Computed values

Calculations on O4Pb3 (space group Pbam, orthorhombic) ((001) in-plane biaxial strain of +1%) with HSE12s yield a calculated E_g (direct) of 2.757 eV and a hole conductivity effective mass (directional harmonic mean) of 0.705 m_0. With HSE06, we obtain for AuCoO2 (space group P6_3/mmc, hexagonal) (-2.25% [0001] uniaxial strain, lateral dimensions fixed) a calculated E_g (direct) of 2.315 eV, an energy difference ΔE with respect to the unstrained lattice of 9.220 meV per atom and a σ (uniaxial, tension positive) of -12.39 GPa. With HSE06, we obtain for Pb3MgSe4 (space group R-3m) (+1.5% uniaxial strain along [1-100], other dimensions held) a calculated E_g (direct) of 0.959 eV. With r²SCAN, we obtain for ordered Sn0.125Si0.875C (space group R3m, rhombohedral) ((0001) in-plane biaxial strain of -1%) a calculated E_g (direct) of 2.634 eV. Calculations on C7H5N (space group Pc) with GW (G₀W₀@HSE06) yield a calculated E_g (direct) of 6.468 eV. Calculations on Ag2CaS2 (space group P-3m1, trigonal) (under 5 GPa pressure) with WC+SOC yield a calculated E_g (direct) of 0.758 eV. In the lab, Ga2SeTe2 (defect zincblende, vacancies without long-range order, F-43m) shows a band gap of 1.27 eV (optical transmission and reflectance). Calculations on Ga2SeTe2 (space group Imm2, orthorhombic) with M06 yield a calculated E_g (direct) of 2.579 eV. Calculations on alpha-O2Pb (space group Pbcn, orthorhombic) (-1.6% uniaxial deformation along [100]) with HSE12 yield a calculated E_g (direct) of 0.461 eV. With HISS, we obtain for ClITeZr (space group R3m, rhombohedral) a calculated E_g (direct) of 1.642 eV and a hole conductivity effective mass (directional harmonic mean) of 0.691 m_0. With HSE06, we obtain for Hg2Mg2S3Te (space group Cm) a calculated E_g (direct) of 1.124 eV and a median energy of optical excitations of 5.806 eV. Calculations on Bi2WO6 (space group Aea2) with rev-vdW-DF2 yield a calculated E_g (direct) of 2.357 eV. With TASK, we obtain for Cl6Cs2HgPb (space group Fm-3m, cubic) (-3.6% [111] uniaxial strain, lateral dimensions fixed) a calculated E_g (direct) of 2.999 eV.